C6H14N8NiO2 (P21/c): theory against experiment

### Volume
| source | value | notes |
|---|---|---|
| lab | 8.97 Å³/atom | 100 K, diffraction |
| rev-vdW-DF2 | 8.846 Å³/atom | calculated |
| rVV10 | 8.736 Å³/atom | calculated |
| r2SCAN+rVV10 | 8.52 Å³/atom | calculated |